First-principles data

Calculations on SmAlO₃ perovskite with revPBE yield an energy of formation of -3.1 eV/atom. Measurements on SmAlO3 (Pnma) find a formation enthalpy of -1790 kJ/mol (perovskite, 298 K). With vdW-DF-cx, we obtain for SbTeI (space group C2/m, monoclinic) an energy of formation of -0.2 eV/atom. As measured, it has a formation enthalpy of -55.9 kJ/mol (at 298 K, by electromotive force measurements). Calculations on CsNO₃ (space group P3₁, trigonal) with RPBE yield an energy of formation of -0.9 eV/atom. Experimentally, it has a formation enthalpy of -1.049 eV/atom (298.15 K, National Bureau of Standards evaluation of thermochemical measurements). With r²SCANh, we obtain for C15 NbCo2 (space group Fd-3m) an energy of formation of 0.0 eV/atom. When it is measured, the formation enthalpy is -13.7 kcal/mol (298 K). With PET-MAD (a learned potential that was trained on r²SCAN), at its own relaxed structure and not DFT's, we obtain for cuprostibite (Cu₂Sb) an energy of formation of 0.0 eV/atom. Experiment gives it a formation enthalpy of -12.6 kJ/mol, or -0.0435 eV/atom (γ). With vdW-DF-cx, we obtain for YCl3 (space group C2/m) an energy of formation of -2.5 eV/atom. Measurements on it find a formation enthalpy of -234.8 kcal/mol (298 K, solution calorimetry). Calculations on Ti₂AlC MAX phase (space group P6₃/mmc, hexagonal) with BLYP yield an energy of formation of -0.7 eV/atom. Calculations on Eu₃Sb₄S₉ (space group Pnma, orthorhombic) with r²SCAN+rVV10 yield an energy of formation of -1.2 eV/atom. Calculations on delta-MoN (space group P6₃mc, hexagonal) with BLYP yield an energy of formation of -0.3 eV/atom. Experimentally, MoN (phase not stated) has a formation enthalpy of -17 kcal/mol. Calculations on Th₇Rh₃ (space group P6₃mc, hexagonal) with MACE-MPA-0 (a learned potential that was trained on PBE), at its own relaxed structure and not DFT's yield an energy of formation of -0.6 eV/atom. Experimentally, it has a formation enthalpy of -0.7849 eV/atom (hexagonal, 298 K). With PBEsol, we obtain for CdSiP₂ chalcopyrite an energy of formation of -0.2 eV/atom. As measured, it has a formation enthalpy of -108.8 kJ/mol, or -0.2819 eV/atom. With PBE+D3, we obtain for EuF2 (space group Fm-3m) an energy of formation of -3.8 eV/atom. As measured, it has a formation enthalpy of -1188 kJ/mol, or -4.105 eV/atom (298 K, Knudsen effusion with gas dissociation energy). Calculations on MnP-type PtGe with PBEsol yield an energy of formation of -0.5 eV/atom. In experiments on it, the formation enthalpy is -91 kJ/mol (by direct synthesis calorimetry). With HSEsol, we obtain for zinc-blende ZnSe (space group F-43m) an energy of formation of -0.9 eV/atom. In experiments on it, the formation enthalpy is -159.1 kJ/mol (298 K). With r²SCAN+rVV10, we obtain for MAX-phase V₂GeC an energy of formation of -0.6 eV/atom. With r²SCAN+D4, we obtain for GdPt (space group Pnma, orthorhombic) an energy of formation of -1.3 eV/atom. In the lab, it shows a formation enthalpy of -218.6 kJ/mol (powder, direct synthesis calorimetry).